DFT results

Ag2HgSiS3Se (space group Cm)
functional: PBEsol
remark: without LO-TO splitting
top zone-centre optical mode: 491 1/cm

ZnPbP2 (space group I-42d)
functional: WC
remark: without LO-TO splitting
top zone-centre optical mode: 348 1/cm

wurtzite indium antimonide, +3% shear strain between [0001] and [1-100]
functional: PBEsol
remark: without LO-TO splitting
top zone-centre optical mode: 175 1/cm
experiment: unstrained InSb (F-43m): highest zone-centre phonon = 179.5 cm⁻¹ (300 K, THz-TDS and far-FTIR reflectivity)

ordered ZrAl0.5In0.5 (space group Pmmm)
functional: PET-OMAD-S (machine-learned potential)
remark: without LO-TO splitting
top zone-centre optical mode: 269 1/cm

copper germanide (space group Pm-3m)
functional: optB88-vdW
remark: without LO-TO splitting
top zone-centre optical mode: 201 1/cm

VNb6In (space group Pm-3)
functional: PBEsol
remark: without LO-TO splitting
top zone-centre optical mode: 261 1/cm

RbAg5 (space group P6/mmm)
functional: PBEsol
remark: without LO-TO splitting
top zone-centre optical mode: 185 1/cm

As4S3O (space group P1), -3% biaxial strain in the (001) plane
functional: PET-OMAD-S+D3(BJ) (machine-learned potential)
remark: without LO-TO splitting
top zone-centre optical mode: 540 1/cm

YLuV2Se8 (space group I-4)
functional: r2SCAN
remark: without LO-TO splitting
top zone-centre optical mode: 348 1/cm

spinel zinc gallate, -1% uniaxial strain along [111]
functional: r2SCAN+D3(BJ)-ATM
remark: without LO-TO splitting
top zone-centre optical mode: 719 1/cm
experiment: unstrained ZnGa2O4 (Fd-3m): highest zone-centre phonon = 714 cm⁻¹ (Raman)

Ti3Mg2 (space group R-3m)
functional: PBEsol
remark: without LO-TO splitting
top zone-centre optical mode: 316 1/cm

MgCd2Zn2S5 (space group R3m)
functional: PBEsol
remark: without LO-TO splitting
top zone-centre optical mode: 383 1/cm

In2Al5As6Sb (space group R3m), -2.25% biaxial strain in the (0001) plane
functional: r2SCAN
remark: without LO-TO splitting
top zone-centre optical mode: 381 1/cm

NbIrCo (space group P63/mmc), +2.4% uniaxial strain along [11-20]
functional: HSE06
remark: without LO-TO splitting
top zone-centre optical mode: 242 1/cm

Y2FeZnC (space group P4/mmm), +1.2% uniaxial strain along [110]
functional: HSE06
remark: without LO-TO splitting
top zone-centre optical mode: 686 1/cm

NaIBr6 (space group R-3)
functional: r2SCAN
remark: without LO-TO splitting
top zone-centre optical mode: 205 1/cm

Rb2InBiI6 (space group R-3), -1.2% biaxial strain in the (11-20) plane
functional: PBEsol
remark: without LO-TO splitting
top zone-centre optical mode: 111 1/cm

CuIn2AsSe2 (space group I-4m2), -1.5% biaxial strain in the (001) plane
functional: MACE-MPA-0 (machine-learned potential)
remark: without LO-TO splitting
top zone-centre optical mode: 217 1/cm

Cd3BiClI2 (space group Pm)
functional: MACE-MPA-0 (machine-learned potential)
remark: doubtful: it relaxed to a cell whose proportions differ from the given one's by over 8%; without LO-TO splitting
top zone-centre optical mode: 151 1/cm

PbCdSn2Te4 (space group P2/m)
functional: LDA
remark: without LO-TO splitting
top zone-centre optical mode: 121 1/cm

Ba2La2Ag2SeS5 (space group Cm)
functional: SevenNet-0 (machine-learned potential)
remark: without LO-TO splitting
top zone-centre optical mode: 269 1/cm

PbSi6C2Ge5 (space group R3m)
functional: PBEsol
remark: without LO-TO splitting
top zone-centre optical mode: 750 1/cm

NbRhCu4 (space group F-43m)
functional: PET-MAD-S 1.6 (machine-learned potential)
remark: without LO-TO splitting
top zone-centre optical mode: 389 1/cm

LaIrGa5 (space group P4/mmm), on the lattice of LaCoGa5
functional: HSE03
remark: without LO-TO splitting
top zone-centre optical mode: 246 1/cm